{"compound": "CdZnS2", "space_group": "P-4m2", "method": "GGA-PBEsol", "cell volume per atom [A^3/atom]": 21.8}
{"compound": "Ba₄Se₃O", "space_group": "No. 221", "method": "GGA-PBEsol", "ΔEf [eV per atom]": -1.99}
{"compound": "zinc-blende CdTe", "space_group": "F-43m", "system": "-2% biaxial strain in the (001) plane", "method": "PBEsol on HSE06 bands with spin–orbit coupling", "direction-averaged μe at 300 K [cm2/V·s]": 1330, "directionally averaged electron mobility in the plane of the applied strain at T = 300 K [cm2/V·s]": 1335, "electron mobility μ⊥ (perpendicular to the strained plane, T = 300 K) [cm2/V·s]": 1321, "μp at 300 K (isotropic average) [cm2/V·s]": 160.9, "average hole mobility in the strained plane at 300 K [cm2/V·s]": 182.0, "μh,⊥ (⊥ to strained plane, T = 300 K) [cm2/V·s]": 118.7, "experiment": "unstrained CdTe (F-43m): hole mobility = 100 cm²/(V s) (maximum value); unstrained CdTe (zincblende, F-43m): electron mobility = 1050 cm²/(V s) (300 K, high purity)"}
{"compound": "TaWAl₄", "space_group": "No. 123", "method": "GGA-PBEsol", "out-of-plane (c-axis) ρλ product [10⁻¹⁶ Ω m²]": 15.54}
{"compound": "ZrW2", "space_group": "Fd-3m", "system": "+0.5% biaxial strain in the (110) plane", "method": "GGA-PBEsol", "bulk resistivity at room temperature [uOhm cm]": 11.7}
{"compound": "wurtzite ZnO", "space_group": "P63mc", "system": "+3.6% biaxial strain in the (0001) plane, other dimensions held", "method": "Tersoff (force field)", "strain energy [meV atom⁻¹]": 29.15, "average in-plane stress (σxx + σyy)/2 (tensile > 0) [GPa]": 10.23}
{"compound": "L10 PdPt", "method": "GGA-PBEsol", "average DOS within approximately ±0.4 eV of the Fermi level [states/eV per atom]": 1.518, "highest Gamma-point phonon wavenumber of the calculated cell [cm-1]": 220.1}
{"compound": "Na3As-type Na₃Sb", "system": "(0001)-plane biaxial strain: +2%, cell clamped out of plane", "method": "rSCAN", "reciprocal of the direction-averaged inverse hole effective mass [m₀]": 0.291, "strain energy [meV atom⁻¹]": 4.015, "average in-plane stress (σxx + σyy)/2 (tensile > 0) [GPa]": 1.048}
{"compound": "Ca₂PI", "space_group": "No. 166", "system": "(112̄0)-plane biaxial strain: -2.4%, cell clamped out of plane", "method": "HSE06@PBE", "calculated minimum direct energy gap [eV]": 2.586}
{"compound": "VW₃", "space_group": "No. 225", "method": "PET-OMAD-S (machine-learned potential)", "Voigt–Reuss–Hill shear modulus [GPa]": 99.55, "Young's modulus (Voigt–Reuss–Hill average) [GPa]": 265.5, "highest Gamma-point phonon wavenumber of the calculated cell [cm-1]": 263.3, "mixing enthalpy (reference states: V and W, both in space group Im3̄m) [meV atom⁻¹]": -73.96, "Poisson's ratio (Hill)": 0.333, "longitudinal acoustic velocity (polycrystalline average) [km/s]": 4.894}
{"compound": "MgHgSe₂", "space_group": "No. 115", "method": "GGA-PBEsol", "Voigt–Reuss–Hill shear modulus [GPa]": 14.44, "Young's modulus (Voigt–Reuss–Hill average) [GPa]": 39.44, "elastic stiffness c11 [GPa]": 75.71, "elastic stiffness c12 [GPa]": 31.80, "elastic stiffness c13 [GPa]": 43.05}
{"compound": "Na", "space_group": "Im-3m", "system": "+1% biaxial strain in the (110) plane", "method": "EAM (force field)", "strain energy [meV atom⁻¹]": 0.345, "average in-plane stress (σxx + σyy)/2 (tensile > 0) [GPa]": 0.138}
{"compound": "InP", "method": "revPBE", "me* [m₀]": 0.03, "experiment": "electron mass = 0.079 m_e (interband magnetooptic transitions)"}
{"compound": "Sr₂ZnP₂", "space_group": "No. 139", "method": "rev-vdW-DF2", "wavenumber of the lowest-lying optical phonon at the Brillouin zone centre (negative if imaginary) [cm-1]": 47.55}
{"compound": "Hf₂ZrC₂N", "space_group": "No. 107", "method": "LDA", "average DOS within approximately ±0.2 eV of the Fermi level [states/eV per atom]": 0.205}
{"compound": "RuNbN₂", "space_group": "No. 164", "method": "PET-MAD-S 1.6 (machine-learned potential)", "elastic stiffness c11 [GPa]": -76.81, "elastic stiffness c12 [GPa]": 476.7, "elastic stiffness c13 [GPa]": 89.62, "elastic stiffness c33 [GPa]": 427.3, "elastic stiffness c44 [GPa]": -29040}
{"compound": "L10 PdAu", "space_group": "No. 123", "method": "PET-OMAD-S (machine-learned potential)", "cell volume per atom [A^3/atom]": 15.7}
{"compound": "TaNbB₂", "space_group": "No. 123", "system": "at the lattice parameters of TaNbC₂", "method": "GGA-PBEsol", "average DOS within approximately ±0.2 eV of the Fermi level [states/eV per atom]": 0.187, "mean Fermi velocity ⟨vF⟩ [10⁵ m/s]": 6.038}
{"compound": "ScAlN₂", "space_group": "No. 160", "system": "ε_[11̄00] = +0.8%, uniaxial", "method": "GGA-PBEsol", "mean transverse normal strain [%]": -0.227}
{"compound": "hexagonal close-packed Lu", "system": "8 GPa", "method": "r²SCAN", "wavenumber of the lowest-lying optical phonon at the Brillouin zone centre (negative if imaginary) [cm-1]": 78.07, "ab-plane electron-phonon resistivity at 300 K [uOhm cm]": 65.76, "phonon-limited resistivity along the c axis at 300 K [uOhm cm]": 28.43, "electron-phonon coupling constant λ": 0.820, "electronic mean free path ℓ at 300 K [nm]": 2.175, "experiment": "Lu (P63/mmc) at ambient pressure: resistivity = 76.6 μΩ cm (in the basal plane, 295 K, handbook value), resistivity = 34.7 μΩ cm (single crystal, along c, 298 K), electron–phonon coupling constant = 0.31"}
{"compound": "NaZnGe", "space_group": "No. 129", "system": "at the lattice parameters of NaAlGe", "method": "WC", "average DOS within approximately ±0.2 eV of the Fermi level [states/eV per atom]": 0.391}
{"compound": "Na₂PdH₂", "space_group": "No. 139", "method": "GGA-PBE", "out-of-plane (c-axis) ρλ product [10⁻¹⁶ Ω m²]": 607.5}
{"compound": "Nb3MoN4", "space_group": "P-6m2", "method": "GGA-PBEsol", "bulk resistivity at room temperature [uOhm cm]": 34.4}
{"compound": "TiTaC", "space_group": "No. 160", "method": "MACE-MPA-0 (machine-learned potential)", "elastic stiffness c11 [GPa]": 366.2, "elastic stiffness c12 [GPa]": 142.9, "elastic stiffness c13 [GPa]": 97.53, "elastic stiffness c33 [GPa]": 280.6, "elastic stiffness c44 [GPa]": -10.69}